DFT results

Calculations on neutral O in an interstitial position in cubic ordered Hf₀.₂₅Ti₀.₇₅N (No. 221) (32-atom supercell) with DFT (PBEsol) yield a near-Fermi-level density of states (DOS, window half-width ≈ 0.4 eV) of 0.400 states/eV per atom.
Calculations on a neutral Mo antisite on the Nb site in rhombohedral Al₁₀MoNb (No. 148) (48-atom supercell) with DFT (PBEsol) yield a near-Fermi-level density of states (DOS, window half-width ≈ 0.4 eV) of 0.222 states/eV per atom.
With DFT (PBEsol), we obtain for Al substituting for In in Sc6CdIn (P-6m2) (1 in 6) (remark: doubtful) a near-Fermi-level density of states (DOS, window half-width ≈ 0.4 eV) of 1.340 states/eV per atom.
Calculations on Pd on the Ni site in orthorhombic HfNiSi₂ (No. 31) (doped with 12.5% palladium) with r2SCAN meta-GGA yield a near-Fermi-level density of states (DOS, window half-width ≈ 0.4 eV) of 0.286 states/eV per atom.
Experimentally, Cu2MnSnS4 (I-42m) has an ordered moment of 4.28 μB (single crystal, for Mn, 2 K, single-crystal neutron diffraction). Calculations on stannite-type copper manganese tin sulfide with DFT (PBE) yield a near-Fermi-level density of states (DOS, window half-width ≈ 0.4 eV) of 0.161 states/eV per atom, a spin polarization around the Fermi energy of 12.05 % and a maximum site-projected spin moment of 4.114 μB.
Calculations on BaNi2P4 (I4/mmm) with DFT (PBE) yield a near-Fermi-level density of states (DOS, window half-width ≈ 0.4 eV) of 0.370 states/eV per atom.
Calculations on a neutral vacant Al site (next to 10 Al and 2 Mg) in orthorhombic Al₃Mg (No. 65) (32-atom supercell) with DFT (PBEsol) (remark: doubtful) yield a near-Fermi-level density of states (DOS, window half-width ≈ 0.4 eV) of 0.385 states/eV per atom.
Calculations on a neutral Nb vacancy in a sheet of NbS2 (36-atom cell) with DFT (PBEsol) (remark: doubtful) yield a near-Fermi-level density of states (DOS, window half-width ≈ 0.4 eV) of 0.643 states/eV per atom.
With DFT (PBE), we obtain for corundum-type titanium(III) oxide (remark: doubtful) a near-Fermi-level density of states (DOS, window half-width ≈ 0.4 eV) of 0.500 states/eV per atom.
With DFT (PBEsol), we obtain for neutral C in an interstitial position in L12 Au₃Pd (32-atom supercell) a near-Fermi-level density of states (DOS, window half-width ≈ 0.4 eV) of 0.319 states/eV per atom.
Calculations on a neutral vacant Y site (site 1 of 2) in hexagonal SmY (No. 187) (32-atom supercell) with DFT (PBEsol) (remark: doubtful) yield a near-Fermi-level density of states (DOS, window half-width ≈ 0.4 eV) of 3.906 states/eV per atom and a spin polarization around the Fermi energy of 1.07 %.
Calculations on Ge substituting for Al (next to 9 Al and 3 Mo) in MoAl5 (P-1) (1 in 30) with DFT-LDA yield a near-Fermi-level density of states (DOS, window half-width ≈ 0.4 eV) of 0.280 states/eV per atom.
With DFT (PBE), we obtain for orthorhombic ordered Zr₀.₅Ti₀.₅Se₂ (No. 65) a near-Fermi-level density of states (DOS, window half-width ≈ 0.4 eV) of 0.254 states/eV per atom.
With rev-vdW-DF2, we obtain for Ca3Au (Pnma) a near-Fermi-level density of states (DOS, window half-width ≈ 0.4 eV) of 0.858 states/eV per atom.
With r2SCAN+SOC, we obtain for a neutral vacant Ta site in tetragonal STaTe (No. 119) (24-atom supercell) a near-Fermi-level density of states (DOS, window half-width ≈ 0.4 eV) of 0.465 states/eV per atom.
With r2SCAN+D3(BJ), we obtain for Sb substituting for S (site 1 of 2) in Pt3S2Se4 (P3m1) (1 in 8) a near-Fermi-level density of states (DOS, window half-width ≈ 0.4 eV) of 0.172 states/eV per atom.